DFT results

[r2SCAN meta-GGA] SnK4Sb2F14 in P-1: average volume per atom = 16.2 Å³ per atom; vs measured: volume 16.50 Å³/atom (298 K, diffraction)
[r2SCAN meta-GGA] ZnPt2RhBa8 in P2/m: average volume per atom = 45.1 Å³ per atom
[r2SCAN meta-GGA] Ti2RhPt in C2/m: average volume per atom = 15.1 Å³ per atom
[r2SCAN meta-GGA] Zn2Au2Mn in C2/m: average volume per atom = 15.6 Å³ per atom
[r2SCAN meta-GGA] RhZrGe2 in Pbam: average volume per atom = 16.5 Å³ per atom; vs measured: volume 16.56 Å³/atom (diffraction)
[r2SCAN meta-GGA] Al2Sc6ON in Fm-3m: average volume per atom = 16.9 Å³ per atom
[r2SCAN meta-GGA] Ti2TaPt in P42/mmc: average volume per atom = 16.3 Å³ per atom
[r²SCAN+U] ZnCoSi2O6 in Pbca: average volume per atom = 10.6 Å³ per atom
[r2SCAN meta-GGA] Sn3V12As in Pmmm: average volume per atom = 14.7 Å³ per atom
[r2SCAN meta-GGA] Y5Lu11O24 in P1: average volume per atom = 14.2 Å³ per atom
[r2SCAN meta-GGA] ZnIrCa2N in P4/mmm: average volume per atom = 18.9 Å³ per atom
[r2SCAN meta-GGA] AlAg5Mg6 in Immm: average volume per atom = 18.1 Å³ per atom
[r2SCAN meta-GGA] Ca5Ni9P7 in P-6: average volume per atom = 15.4 Å³ per atom
[r2SCAN meta-GGA] BiPd8Fe2 in C2/m: average volume per atom = 15.4 Å³ per atom
[r2SCAN meta-GGA] AuAg3Pd2 in Cmmm: average volume per atom = 16.4 Å³ per atom
[r²SCAN+U+rVV10] RbTlCuCl4 in P21/m: average volume per atom = 28.3 Å³ per atom
[r2SCAN meta-GGA] Zr2MgScN in P4/mmm: average volume per atom = 18.3 Å³ per atom
[r2SCAN meta-GGA] Rb3CmV2O8 in P-3m1: average volume per atom = 18.0 Å³ per atom
[r2SCAN meta-GGA] Zn2PdCa2P3 in P6_3/mmc: average volume per atom = 19.4 Å³ per atom
[r²SCAN+rVV10] CeSr2LiSe4 in P2/m: average volume per atom = 28.0 Å³ per atom
[r²SCAN+rVV10] S24AsI3 in R3m: average volume per atom = 27.1 Å³ per atom; vs measured: volume 27.84 Å³/atom (diffraction)
[r2SCAN meta-GGA] SnK2Te3O12 in R-3m: average volume per atom = 14.7 Å³ per atom
[r²SCAN+rVV10] CaRbSbCl6 in P312: average volume per atom = 32.6 Å³ per atom
[r2SCAN meta-GGA] SnPtBaGe2 in I4mm: average volume per atom = 23.5 Å³ per atom